DFT-PBEsol run on GaB4N4P (space group R3m) (remark: without LO-TO splitting) finished: highest phonon wavenumber at q = 0 (without LO–TO splitting) = 1116 1/cm
DFT-r2SCAN run on ordered Mg0.25Hg0.25Zn0.5Te (space group #115), using the CdHgZn2Te4 cell parameters finished: lowest optical-branch frequency at the BZ center (negative for an imaginary mode) = 27.08 1/cm
PET-OMat-S (machine-learned potential) run on LiO (space group #136), +0.8% strain applied along the [100] axis (remark: without LO-TO splitting) finished: highest phonon wavenumber at q = 0 (without LO–TO splitting) = 842 1/cm; vs lab value: unstrained LiO (P63/mmc): highest zone-centre phonon = 790 cm⁻¹ (powder, Raman)
PET-OMAD-S+D3(BJ) (machine-learned potential) run on InSb3SSe5 (space group #8) finished: formation energy per atom = -0.3 eV/atom
DFT-r2SCAN run on YPdP (space group #194) finished: average volume per atom = 19 Å³/atom
DFT-r2SCAN run on NaHI2 (space group #140) finished: average volume per atom = 30 Å³/atom
DFT-r2SCAN run on ordered Mg0.5Cd0.25Zn0.25Se (space group #115) finished: m_e* = 0.17 m_e
PBEsol+DMFT run on FeAu (space group #129) finished: largest long-lived d-shell local moment in the paramagnetic state = 2.325 Bohr magnetons, largest equal-time local magnetic moment of any d shell = 2.626 Bohr magnetons
DFT-r2SCAN run on chalcopyrite ZnGeAs2, +3.6% equibiaxial strain in (110), other strain components zero finished: lowest optical-branch frequency at the BZ center (negative for an imaginary mode) = 78.02 1/cm
DFT-r2SCAN run on B5NAs4 (space group #44) finished: density ρ = 5.088 g/cm3, mean nearest-neighbour (NN) spacing = 1.879 Å, lattice constant a = 3.258 Å, cell length b = 16.20 Å, length of lattice vector c = 4.547 Å, avg. 1NN shell distance (B site) = 1.931 Å
PET-MAD-S 1.6 (machine-learned potential) run on Sc2CuSn (space group #216) (remark: without LO-TO splitting) finished: highest phonon wavenumber at q = 0 (without LO–TO splitting) = 211 1/cm
DFT-PBEsol run on BaAl2Po4 (space group #97) finished: average volume per atom = 36 Å³/atom
DFT-HSE06 run on BiSbNb2O8 (space group #8) finished: average volume per atom = 14 Å³/atom
DFT-PBEsol run on Sm2O2S (space group #164) finished: lowest optical-branch frequency at the BZ center (negative for an imaginary mode) = 103.6 1/cm
DFT-PBEsol run on TaNi (space group #123), using the TaPt cell parameters finished: lowest optical-branch frequency at the BZ center (negative for an imaginary mode) = 119.5 1/cm
DFT-r2SCAN run on Tl2ZnGeS4 (space group #121) finished: average volume per atom = 24 Å³/atom
vdW-DF-cx run on RhNiZn2 (space group #123) finished: average volume per atom = 13 Å³/atom
DFT-HSE06 run on Cu2ZnSiSe2Te2 (space group #42) finished: theoretical band gap = 1.0 eV
DFT (LDA) run on AgNi2Ga (space group #123) finished: theoretical band gap = 0.0 eV
SOGGA11 run on Ti4InGeN2 (space group #187) finished: average volume per atom = 14 Å³/atom
DFT-PBEsol run on BaCoNiP2 (space group #119) (remark: without LO-TO splitting) finished: highest phonon wavenumber at q = 0 (without LO–TO splitting) = 362 1/cm
N12-SX run on Au3Cd (space group #221) (remark: doubtful) finished: average Fermi velocity = 13.53 10⁵ m/s
DFT-HSE06 run on IrCu5 (space group #155) finished: near-Fermi-level density of states (DOS, window half-width ≈ 0.2 eV) = 0.296 states/eV per atom
DFT-PBEsol run on ordered Sc0.25In0.5Al0.25N (space group #38) finished: incompressibility = 150 GPa